Simulation summary

According to r²SCAN, Ca6Co9Ni4Pb (space group I4/mcm) has a formation energy of -0.10 eV per atom.
At the HSE06 level, Ge$_3$O$_8$Sr$_2$ (space group R$\bar{3}$m, no. 166) shows a net magnetic moment of 0.00 μB per atom.
According to r²SCAN, LiNi(PO4)F (space group P-1) has a theoretical band gap of 0.71 eV.
According to r²SCAN, AlPO$_4$ (aluminium orthophosphate) (space group I$\bar{4}$, no. 82) has a Debye mean of the sound speeds of 3.55 km/s, a highest sound speed in any direction of 5.62 km/s, a lowest sound speed in any direction of 2.89 km/s, an acoustic impedance of a polycrystal of 10.8 MRayl and a least lattice thermal conductivity at 300 K by Cahill's model of 0.93 W/(m K).
According to r²SCAN, BaCuTiS3 (space group Cmcm) has a volume of 20.5 Å³ per atom.
At the r²SCAN level, BeCa$_2$N$_2$ (space group C2/m, no. 12) shows an electronic permittivity by r2SCAN of 5.20.
According to r2SCAN+U+rVV10, Fe$_2$VO$_4$ (vanadium ferrite) (space group Imma, no. 74) has a net magnetic moment of 0.14 μB per atom. In experiments on Fe2VO4 (spinel, Fd-3m), the saturation moment per atom is 0.103 μB (4.2 K).
According to r2SCAN+rVV10, LaZrN2I (space group Cmcm) has a net magnetic moment of 0.00 μB per atom.
According to PBE, PbNiF6 (space group R-3) has a volume of 16.1 Å³ per atom. Experiment gives it a volume of 13.71 Å³/atom (diffraction).
At the r²SCAN level, CuGe$_3$Zr$_5$ (space group P6$_3$/mcm, no. 193) shows a formation energy of -0.74 eV per atom.
At the PBE level, Hf$_3$Ni$_2$O$_{13}$Ta$_2$ (space group Pmm2, no. 25) shows a net magnetic moment of 0.00 μB per atom.
At the G0W0 with the Bethe-Salpeter equation (from r2SCAN) level, KCaBr$_3$ (potassium calcium bromide) (space group Pm$\bar{3}$m, no. 221) shows an energy of the lowest direct exciton by G0W0 and the Bethe-Salpeter equation of 6.36 eV and a theoretical binding energy of the exciton that the optical gap counts of 0.68 eV.
At the PBE level, ErOBr (space group R-3m) (remark: 4f moments left out) shows a net magnetic moment of 0.00 μB per atom.
At the PBE level, V (space group Im-3m) shows a theoretical band gap of 0.00 eV. When it is measured, the band gap is 0 eV (a metal, no gap).
According to r2SCAN+rVV10, B1 caesium chloride has a centre of the filled Cs p states of -5.80 eV and a height of the Cl p band's lower edge above the Cs p band's upper edge of 5.15 eV.
At the r²SCAN level, Mg2Al2O5 (space group Pna21) shows a net magnetic moment of 0.00 μB per atom.
According to r2SCAN+U, CrTcO4 (space group I41md) has a density of 5.71 g/cm³, an energy above competing phases of -29 meV/atom and a states at Fermi level of 0.15 per eV per atom.
At the r²SCAN level, NaBiO2 (space group C2/c) shows a hole mass in the lightest direction of 0.46 mₑ, a hole mass in the heaviest direction of 3.23 mₑ, a density-of-states mass of the holes of 1.18 mₑ, a holes' distance to the next band at their edge of 0.71 eV, a holes' least distance to the next band, among the states near their edge of 0.67 eV and a distance from the holes' edge to the other spin's of 0.00 eV.
At the r2SCAN+U level, Ba$_4$Mn$_3$O$_{12}$Y (space group R$\bar{3}$m, no. 166) shows a density of 5.95 g/cm³, an energy above competing phases of 12 meV/atom and a states at Fermi level of 0.54 per eV per atom.
At the r²SCAN level, Au$_6$CdGd (space group Fm$\bar{3}$m, no. 225) shows a largest atomic moment of 7.06 μB, a magnetisation of 0.00 T, a size of the spin polarisation at Fermi level of 0.0 % and a lead of parallel spins over the best other order of -3 meV per magnetic atom.
At the r²SCAN level, Na4Mg(C2)(CN2)2 (space group I4mm) shows a formation energy of -0.40 eV per atom.
According to a learned potential (on structures that it relaxed and DFT didn't), Na$_4$SiO$_4$ (tetrasodium silicate) (space group P$\bar{1}$, no. 2) (ion: Na, by: vacancy, directions: 1) has a migration barrier for Na by vacancies along the easiest path, by a learned potential of 0.46 eV.
According to r2SCAN+rVV10, Rb$_3$S$_2$Se (space group P31m, no. 157) has a formation energy of -1.10 eV per atom.
According to r²SCAN, La$_3$N$_6$V$_2$ (space group I4/mmm, no. 139) has a net magnetic moment of 0.00 μB per atom.